Simulation summary

Q: What does DFT-r2SCAN give for BaPtSe3 (space group P63/mmc)?
A: The ΔHf is -1.10 eV per atom.

Task: estimate the DFT-PBE result for ZrCo2Be (space group No. 166).
Answer: incompressibility 93 GPa

Task: estimate the DFT-r2SCAN result for Zr2Cu (space group I4/mcm).
Answer: ΔHf -0.11 eV per atom
Experimentally, Zr2Cu (I4/mmm) has a formation enthalpy of -32.85 kJ/mol (high-temperature calorimetry).

Q: What does DFT-r2SCAN give for LiPd2Cd (space group No. 225)?
A: The mass per unit volume is 8.93 g/cm^3, the E_compound − E_competing phases is -14 meV atom⁻¹, the cohesive energy per atom is 3.17 eV per atom and the total DOS at the Fermi energy is 0.18 per eV per atom.